Computed values

GGA-PBE run on TiN (Fm-3m), on the lattice of HfN (remark: without LO-TO splitting) finished: highest zone-center phonon = 293 cm⁻¹
DFT-LDA run on ordered In₀.₅Ga₀.₅N (P3m1) (remark: without LO-TO splitting) finished: highest zone-center phonon = 666 cm⁻¹
optB88-vdW run on Sb2Te3 (R-3m), -1% biaxial strain in the (0001) plane (remark: without LO-TO splitting) finished: highest zone-center phonon = 161 cm⁻¹; vs experiment: unstrained Sb2Te3 (rhombohedral, R-3m): highest zone-centre phonon 165 cm⁻¹ (Raman spectroscopy)
GGA-PBE run on CuAu-ordered Ga₀.₅Al₀.₅N (P4̄m2), biaxially strained by -1% in the (110) plane (remark: without LO-TO splitting) finished: highest zone-center phonon = 676 cm⁻¹
r²SCAN run on wurtzite GaN (P6₃mc) (remark: without LO-TO splitting) finished: highest zone-center phonon = 697 cm⁻¹; vs experiment: highest zone-centre phonon 692 cm⁻¹ (300 K, inelastic x-ray scattering)
PET-OMat-S (machine-learned potential) run on delafossite CuInO₂, biaxially strained by +1% in the (101̄0) plane (remark: without LO-TO splitting) finished: highest zone-center phonon = 610 cm⁻¹; vs experiment: unstrained CuInO2 (3-layer polytype, R-3m): highest zone-centre phonon 678 cm⁻¹ (powder, Raman)
GGA-PBE run on ordered Sc₀.₂₅Ga₀.₂₅Al₀.₅N (Pm), biaxially strained by -1.6% in the (001) plane (remark: without LO-TO splitting) finished: highest zone-center phonon = 717 cm⁻¹
GGA-PBEsol run on GaF3 (R-3c), on the lattice of AlF3 (remark: without LO-TO splitting) finished: highest zone-center phonon = 655 cm⁻¹
GGA-PBEsol run on YGaN₂ (R3̄m) (remark: without LO-TO splitting) finished: highest zone-center phonon = 585 cm⁻¹
PET-MAD-S 1.6 (machine-learned potential) run on Sb₂CS (R3m) (remark: without LO-TO splitting) finished: highest zone-center phonon = 543 cm⁻¹
EAM (force field) run on AgCuAl (P3m1), at 9 GPa (remark: without LO-TO splitting) finished: highest zone-center phonon = 293 cm⁻¹
MACE-MPA-0 (machine-learned potential) run on CaSnO₂ (R3m) (remark: without LO-TO splitting) finished: highest zone-center phonon = 444 cm⁻¹
GGA-PBEsol run on Sr2VReS6 (Fm-3m) (remark: without LO-TO splitting) finished: highest zone-center phonon = 484 cm⁻¹
PET-OMat-S (machine-learned potential) run on WNiAl10 (P312) (remark: without LO-TO splitting) finished: highest zone-center phonon = 392 cm⁻¹
PET-OMat-S (machine-learned potential) run on ordered Mo₀.₄W₀.₆N (P6̄m2) (remark: without LO-TO splitting) finished: highest zone-center phonon = 530 cm⁻¹
SevenNet-l3i5 (machine-learned potential) run on CaSc₂HfO₆ (R32) (remark: without LO-TO splitting) finished: highest zone-center phonon = 687 cm⁻¹